triclinic GeTeS4 in P1; r²SCAN+rVV10; formation energy: -0.15 eV per atom
monoclinic MnCrSiO4 in P2_1/c; r²SCAN+U; net magnetic moment: 0.00 μB per atom
Sb4Te3Se3 in Cm; HSE06; calculated least direct gap: 0.31 eV; calculated band gap with spin-orbit coupling: 0.00 eV [experiment: Sb2Se1.5Te1.5 (alloy): optical gap 0.09 eV (optical properties)]
triclinic Ti7Si3 (titanium silicide) in P-1; r2SCAN; largest atomic moment: 0.33 μB; magnetisation: 0.00 T; size of the spin polarisation at Fermi level: 0.00 %; lead of parallel spins over the best other order: -5 meV per magnetic atom
trigonal MoGa2B (molybdenum gallium boride) in P-3m1; r2SCAN; net magnetic moment: 0.00 μB per atom
hexagonal Ni2TaSi (nickel tantalum silicide) in P6_3/mmc; r2SCAN; volume: 12.7 Å³ per atom
cubic AlO(NO3) in F-43m; G₀W₀@r²SCAN; least direct gap by G0W0 from r2SCAN: 5.02 eV; excess of the least direct gap over the band gap by G0W0 from r2SCAN: 0.04 eV
Zn8Se7S in C2; HSE06, with r²SCAN's spin-orbit correction; calculated band gap in the cell: 2.32 eV
monoclinic NiTiTe4 (nickel titanium telluride) in P2_1/m; r²SCAN+rVV10; formation energy: -0.49 eV per atom
monoclinic CaMoO3 (calcium molybdenum oxide) in P2_1/m; r²SCAN+rVV10; formation energy: -2.65 eV per atom [experiment: CaMoO3 (Pnma): formation enthalpy -296 kcal/mol (298 K)]
Hg3Cd4Te6I2 in Cm; r²SCAN+rVV10; formation energy: -0.39 eV per atom
orthorhombic ZrRuP2 (zirconium ruthenium phosphide) in Pnma, non-spin-polarized; r²SCAN+rVV10; density: 6.14 g/cm³; cohesive energy: 5.81 eV/atom; states at Fermi level: 0.157 per eV per atom
tetragonal Zn4Te3Se in I-42m; AFQMC on cohesion (against r²SCAN); correction by AFQMC to the cohesive energy: 0.03 eV per atom
cubic CaCu3Ge4O12 in Im-3; r²SCAN+U; density: 6.30 g/cm³; energy above competing phases: 29 meV/atom
tetragonal CuZn2AlTe4 (copper zinc aluminum telluride) in I-42m; BEEF-vdW; density: 5.16 g/cm³
trigonal AlN (aluminum nitride) in P3m1; r2SCAN; volume: 9.7 Å³ per atom [experiment: AlN (P63mc): volume 10.43 Å³/atom (diffraction)]
monoclinic Ba3YWAs5 (barium yttrium tungsten arsenide) in C2/c; r2SCAN; density: 5.58 g/cm³; energy above competing phases: 85 meV/atom; cohesive energy: 4.38 eV/atom
Y4GaN5 in P2/m; r2SCAN; net magnetic moment: 0.00 μB per atom
Ru3Ge7 in Im-3m; r2SCAN; volume: 16.3 Å³ per atom
monoclinic TaNbSb2 (tantalum niobium antimonide) in C2/m; r²SCAN+rVV10; density: 10.03 g/cm³; energy above competing phases: 16 meV/atom; cohesive energy: 5.46 eV/atom; states at Fermi level: 0.32 per eV per atom
orthorhombic ScF3 (scandium fluoride) in Pnma, non-spin-polarized; r²SCAN+U; volume: 10.6 Å³ per atom [experiment: ScF3 (Pm-3m): volume 16.15 Å³/atom (300 K, diffraction)]
SrCa2Fe6As6 in C2/m, (20-1) surface; r2SCAN; ionization potential: 1.61 eV
orthorhombic BaTaAg intermetallic in Pmmn; r2SCAN; net magnetic moment: 0.00 μB per atom
CuHfVO5 in P-1; r2SCAN; volume: 10.3 Å³ per atom